crystal, space group, case, functional, remark, computed band gap E_g [eV], expt.
SnZn3S4, P-43m, -, GW (G0W0 from r2SCAN), -, 1.32, -
Al3ZnSc2(10-10), "P63/mmc, #194", 13.8 Å film, HSE06, -, 0.00, -
K2HOBr, "P21/m, #11", -, PBE0@PBE, -, 6.06, -
RbMgSb, P4/nmm, -, HSEsol+SOC, -, 1.42, -
NiY2As2, "P63/mmc, #194", -, HSE06, -, 0.00, -
Ag3Au4Pd, -, "(100) surface slab, about 10 Å thick ({110} on the underlying tetragonal axes), with Cd for the outermost Ag", optPBE-vdW, -, 0.00, -
AlAu2Ca(11-20), "R-3m, #166", 8.9 Å film, HSE06, -, 0.00, -
TaNb6, I4/mmm, -, HISS, -, 0.00, -
NiHf2C(001), "Cmcm, #63", 8.4 Å film, HSE06, -, 0.00, -
Mg4ZnCdO6, C2, -, ωB97X, -, 8.61, -
CuNb2CS2(11-20), "P3m1, #156", 8.3 Å film, PBEsol, -, 0.00, -
CdCl2-type MgCl2, -, -, GW (G0W0 from r2SCAN), -, 8.55, band gap = 9.2 eV
PdTi(010), "P21/m, #11", 9.0 Å film, HSE06, -, 0.00, -
ordered GeS0.5Te0.5, "Pmc21, #26", "two-dimensional structure, 1 layer", rSCAN, -, 1.16, -
Ag4Y4SeS3Te4, "Cm, #8", -, PBEsol, -, 1.42, -
Al2CrNb3C2, "P3m1, #156", -, r²SCAN, -, 0.00, -
La3NiCu3, C2/m, "(100) surface, 10.0 Å film", vdW-DF, -, 0.00, -
Zn2Pd6B(111), "Fm-3m, #225", 13.7 Å film, BEEF-vdW, -, 0.00, -
Ru3Cr, "P-6m2, #187", -, r²SCAN, -, 0.00, -
Ru2WTi3, -, "(110) surface slab, about 9 Å thick, with Pt for the outermost Ru", HSEsol, -, 0.00, -
CoNb3Sb, "P21/m, #11", -, HSE06, -, 0.00, -
CuAsTe3, "Cmc21, #36", -, r2SCAN+D4+SOC, -, 0.00, -
Al8Rh2Fe(001), "Immm, #71", 5.3 Å film, HSE06, not the ground state, 0.00, -
Pd4Zr3Sb2As2, "I-42m, #121", -, HSE06, -, 0.66, -
InAuHf, "I4/mmm, #139", -, r²SCAN, -, 0.00, -
Ge3AsP2, "C2/m, #12", "two-dimensional structure, 2 layers", LDA, -, 0.97, -
ZnSnO3, Pnc2, "(010) surface, 7.8 Å film", HISS, -, 3.44, "bulk ZnSnO3 (R-3): band gap = 3.7 eV (powder, optical absorption)"
ScNi2Ga, Fm-3m, "(110) surface, 8.4 Å film", r2SCAN+rVV10, -, 0.00, -
Pb6Te3Se2S, "Pmm2, #25", -, HSE06, -, 0.81, -
Hg3Zn2Te5, R3m, -, HSE06, -, 0.54, -
NaAgCdSe2, P3m1, -, HSE06, -, 0.81, -
CSi4, "Imm2, #44", -, PBEsol, -, 0.00, "Si0.8C0.2 (alloy, amorphous): band gap = 2.0 eV (film, plasma-deposited from SiH4 and C2H4)"